DFT results

Sr2CaReO6 (space group P21/c) | r2SCAN | formation energy from the elements -2.76 eV atom⁻¹
Li-Yb-Zn-In compound LiYb2ZnIn2 (space group No. 187) | r2SCAN | shear modulus 28.5 GPa | tensile modulus 70 GPa
Cs3As7 (space group P21/m) | HSE06 | computed bandgap 2.04 eV
calcite-type VBO3 | PBE | formation energy from the elements -2.30 eV atom⁻¹
V-Au compound VAu3 (space group No. 221) | PBE | ρ 15.24 g/cc | signed distance to the hull of all other phases (positive above) 113 meV atom⁻¹ | cohesive energy 3.55 eV atom⁻¹ | density of states at the Fermi energy 1.03 per eV per atom
rhodium hafnium silicide Rh2HfSi (space group No. 194) | PBE | ρ 10.73 g/cc | signed distance to the hull of all other phases (positive above) 39 meV atom⁻¹ | cohesive energy 6.50 eV atom⁻¹ | density of states at the Fermi energy 0.54 per eV per atom
lithium scandium aluminum silicide LiSc3Al3Si2 (space group No. 189) | PBE | ρ 2.99 g/cc | signed distance to the hull of all other phases (positive above) 35 meV atom⁻¹ | cohesive energy 4.26 eV atom⁻¹ | density of states at the Fermi energy 0.37 per eV per atom
Ti2Hf3N4Cl2 (space group No. 164) | PBE | net magnetization 0.00 Bohr magnetons per atom
rock salt BiGd | r²SCAN+rVV10 | formation energy from the elements -1.10 eV atom⁻¹
Bi2B4O9 (space group No. 5) | r²SCAN+rVV10 | atomic volume 11.2 Å3/atom
lithium manganese nickel silicide LiMnNiSi (space group No. 216), transition: Curie | r²SCAN linear response | paramagnetic Curie temperature θp from linear-response theory 1664 K | energy width of the spin-wave dispersion from a linear-response (LR) calculation 266 meV
lithium nickel chromium oxide Li3Ni4CrO8 (space group No. 12) | r2SCAN | maximum on-site magnetic moment 2.11 μB | saturation magnetisation μ_0M_s 0.42 T | magnitude of the spin polarization at the Fermi level 100 % | E(lowest non-FM order) − E(FM) -52 meV per magnetic atom
sodium gold arsenide Na2AuAs (space group No. 216) | r2SCAN | formation energy from the elements -0.38 eV atom⁻¹
CuVF7 (space group P-1) | r²SCAN+U | computed bandgap 1.10 eV
CaHI (space group No. 129) | HSE06 | computed bandgap 4.03 eV
PbBrF (space group No. 12) | r2SCAN | ρ 6.47 g/cc | signed distance to the hull of all other phases (positive above) 47 meV atom⁻¹ | cohesive energy 3.49 eV atom⁻¹
LiNiMn2F7 (space group Imma) | r²SCAN+U (remark: the magnetic order is undecided) | maximum on-site magnetic moment 4.41 μB | saturation magnetisation μ_0M_s 0.00 T | E(lowest non-FM order) − E(FM) -6 meV per magnetic atom
manganochromite (Cr2MnO4), double counting: following, kelvin: 600 | PBEsol+DMFT at 600 K, paramagnetic | paramagnetic bandgap Eg calculated with DMFT 2.8 eV | max. long-lived local moment mz (DMFT, PM phase) 4.8 μB | maximum DMFT instantaneous local moment √⟨m_z²⟩ 4.83 μB; vs observed: Cr2MnO4 (Fd-3m): band gap = 2.5 eV (single crystal, 10 K, optical conductivity onset from reflectivity)
Na-Au compound Na2Au (space group No. 140) | r²SCAN+rVV10 | atomic volume 24.5 Å3/atom; vs observed: volume = 25.31 Å³/atom (diffraction)
Al3CuAs2Se2 (space group No. 115) | r2SCAN | net magnetization 0.00 Bohr magnetons per atom
ThOSe (space group No. 129) | PBE | atomic volume 19.3 Å3/atom; vs observed: volume = 19.10 Å³/atom (diffraction)
lutetium silver sulfide LuAgS2 (space group No. 109) | r2SCAN | K0 73 GPa
SrPt2As2 (space group P21/c) | r2SCAN | net magnetization 0.00 Bohr magnetons per atom
barium titanium selenide BaTiSe3 (space group No. 36) | r²SCAN+rVV10 | ρ 5.43 g/cc | signed distance to the hull of all other phases (positive above) -5 meV atom⁻¹ | cohesive energy 4.83 eV atom⁻¹
CeOF2 (space group No. 14), spin-unpolarized | r2SCAN | K0 134 GPa
scandium nickel antimonide Sc2NiSb2 (space group No. 122) | PBE | net magnetization 0.00 Bohr magnetons per atom
Ar2KRuF6 (space group No. 225) | r2SCAN | computed bandgap 2.24 eV
Li5TiP3 (space group Imm2) | G0W0 with the Bethe-Salpeter equation (from r²SCAN) (remark: estimated for the indirect exciton, with the direct one at 2.27 eV) | computed optical bandgap at the G0W0/BSE level 1.87 eV
CrSbO4 (space group No. 65) | r2SCAN | atomic volume 10.8 Å3/atom
Mn3B4O12 (space group No. 155) | PBE | ρ 3.54 g/cc | signed distance to the hull of all other phases (positive above) 89 meV atom⁻¹ | cohesive energy 5.86 eV atom⁻¹
β-TiCl3 (space group P63/mcm) | r²SCAN+U | ρ 2.41 g/cc | signed distance to the hull of all other phases (positive above) 29 meV atom⁻¹; vs observed: TiCl3 (hexagonal): density = 2.64 g/cm³ (298 K)
sodium copper telluride Na3Cu2Te3 (space group No. 12) | r²SCAN+rVV10 | ρ 5.03 g/cc | signed distance to the hull of all other phases (positive above) 48 meV atom⁻¹ | cohesive energy 3.02 eV atom⁻¹